Calculated properties

Calculations on Br substituting for Se in SiSeS (Pban) (1 in 16) with r2SCAN+D3(BJ) yield a net spin magnetisation per cell of 1 Bohr magnetons and a maximum atom-resolved spin moment of 0.248 Bohr magnetons.
Calculations on a neutral Sn_Zn center in Ag6ZnSn intermetallic (Pmm2, No. 25) (32-atom host supercell, chemical potentials taken from the elemental phases) with DFT (PBEsol) yield a formation energy E_f of -0.20 eV.
Calculations on the (11-20) surface plane of InGaNSb (R3m, No. 160) (film thickness 7.8 Å) with DFT-LDA yield a valence band maximum below the vacuum level of 4.56 eV.
Calculations on the yttrium indium oxide YInO3 (Pm, No. 6) with SevenNet-0 (machine-learned potential) yield a largest normal-mode wavenumber at the simulation cell's Brillouin-zone center of 600.8 cm⁻¹.
Calculations on Si2CGe (R3m) with TPSS yield a density of states within about 0.4 eV of the Fermi energy of 0.181 states/eV per atom.
Calculations on ordered AcOBr0.5Cl0.5 (P4mm, No. 99) with r2SCAN+D3(BJ)-ATM yield a calculated maximum bandgap in the neighbourhood of the Fermi energy of 4.845 eV and a calculated energy separation between the highest filled and lowest empty states of 4.845 eV.
Calculations on a neutral Mg vacancy in a sheet of MgNSe3 (30-atom cell, from the pure elements) with PET-OMAD-S (machine-learned potential) yield a formation energy E_f of 2.73 eV.
Calculations on a (100) film of KAlF4 (about 7 Å thick (on the ordered crystal's own axes), with Br for the outermost F) with r2SCAN meta-GGA yield a calculated band gap of 5.14 eV.
With SevenNet-0 (machine-learned potential), we obtain for ilmenite CdSnO3 (R-3) an average volume per atom of 13.6 Å³/atom.
Calculations on Ti2AgCu intermetallic (P4mm, No. 99) with DFT (PBEsol) yield a compression modulus of 139 GPa.
Calculations on a neutral O vacancy (next to 3 Ga) in In2GaAlO6 (P-6m2) (30-atom cell, from the pure elements) with MACE-MPA-0 (machine-learned potential) yield a formation energy E_f of 4.62 eV.
In experiments on Ba0.5Sr0.5TiO3 (alloy, Pm-3m), the optical gap is 3.2 eV (film, spin-coated at 8000 rpm on Si, annealed at 850 C, Tauc plot from reflectance). With PBE0, we obtain for ordered Ba0.5Sr0.5TiO3 (I4mm, No. 107) a calculated maximum bandgap in the neighbourhood of the Fermi energy of 4.113 eV and a calculated energy separation between the highest filled and lowest empty states of 4.113 eV.
With DFT (PBEsol), we obtain for the (11-20) surface plane of Al2CS (P3m1, No. 156) (film thickness 5.2 Å) a valence band maximum below the vacuum level of 4.58 eV.
Calculations on the (10-10) surface of AlCu (R-3m) (4.0 Å film) with DFT (PBE) (remark: doubtful: it includes the strain energy of another functional's geometry) yield a surface formation energy of 1.11 J/m2.
Calculations on Ru2CoNi intermetallic (Pmmm, No. 47) with DFT (PBEsol) yield a Poisson's ratio from the Hill-averaged bulk and shear moduli of 0.277, a polycrystalline P-wave velocity of 6.641 km s⁻¹, a transverse wave speed c_T in a polycrystalline solid of 3.688 km s⁻¹ and a Debye temperature from elastic constants of 536.1 K.
Calculations on the niobium tin sulfide NbSnS2 (P6_3/mmc, No. 194) with DFT (PBE) (remark: doubtful) yield a density of states within about 0.4 eV of the Fermi energy of 0.319 states/eV per atom.
Calculations on GeSiO4 (P-421m) with HSE06 hybrid DFT yield a calculated band gap of 4.62 eV.
Calculations on the (001) surface plane of hafnium telluride HfTe2 (Fd-3m, No. 227) (film thickness 5.6 Å) with CHGNet 0.3.0 (machine-learned potential) yield a surface formation energy of 0.12 J/m2.
Calculations on a B_Si center in TiSiO4 (C2, No. 5) (on 1 of 6 sublattice sites) with r2SCANh yield a calculated maximum bandgap in the neighbourhood of the Fermi energy of 4.287 eV, a calculated energy separation between the highest filled and lowest empty states of 0.613 eV, a net spin magnetisation per cell of 1 Bohr magnetons and a maximum atom-resolved spin moment of 0.237 Bohr magnetons.
Calculations on a sheet of Sb8TeS11 with PET-MAD-S 1.6 (machine-learned potential) yield a mixing enthalpy ΔH_mix with respect to Sb2Te3 and Sb2S3 in the same 2D structure of 22.27 meV/atom.
Calculations on Y substituting for Ca in CaMg4Hf (P-6m2) (16.7% Y) with TPSS yield a density of states within about 0.4 eV of the Fermi energy of 0.988 states/eV per atom.
With WC, we obtain for the (100) surface plane of Cd2ZnS2Se (Imm2, No. 44) (film thickness 6.1 Å) (remark: doubtful: it includes the strain energy of another functional's geometry) a surface formation energy of 0.50 J/m2.
Calculations on the cadmium indium aluminum oxide CdInAlO4 (R3m, No. 160) with DFT (PBEsol) yield a CBM effective mass of 0.22 m₀.
With DFT (PBEsol), we obtain for the (010) surface plane of Mg2SiO4 (Pbam, No. 55) (film thickness 4.4 Å) a CBM depth below vacuum of 2.36 eV.
With DFT (PBE), we obtain for a neutral Vac_Pt center (next to 2 S and 4 Se) in TiPt3SSe7 (Pm, No. 6) (24-atom host supercell, chemical potentials taken from the elemental phases) (remark: doubtful: it includes the strain energy of another functional's geometry) a formation energy E_f of 2.74 eV.
With DFT (PBEsol), we obtain for BaFe2PAs (I4mm) a cell parameter a of 3.832 Å, a lattice parameter c of 12.27 Å, a calculated density of 6.545 g cm⁻³, a nearest-neighbor distance averaged over all atoms of 2.428 Å and a shortest interatomic distance of 2.176 Å.
When K2SnTe3 (Cmce) is measured, the volume is 36.01 Å³/atom (170 K, diffraction). Calculations on K2SnTe3 (Cmce) with MACE-MPA-0 (machine-learned potential) yield an average volume per atom of 39.0 Å³/atom.
With r2SCAN meta-GGA, we obtain for the barium titanium tin oxide Ba2TiSnO6 (Fm-3m, No. 225) a compression modulus of 172 GPa.
With GFN1-xTB (tight binding), we obtain for In4AsN3 (P-43m) a compression modulus of 70 GPa.
With DFT (PBEsol), we obtain for ordered Sn0.5Si0.5 (Pmma, No. 51) a density of states within about 0.2 eV of the Fermi energy of 0.138 states/eV per atom.
Calculations on a sheet of GeSb2SeTe3 (R3m) (2 layers) with r2SCAN meta-GGA (remark: doubtful) yield a valence band maximum below the vacuum level of 5.20 eV.
With RPBE, we obtain for the (100) surface plane of Cu2NI (C2, No. 5) (film thickness 7.0 Å) a surface formation energy of 0.15 J/m2.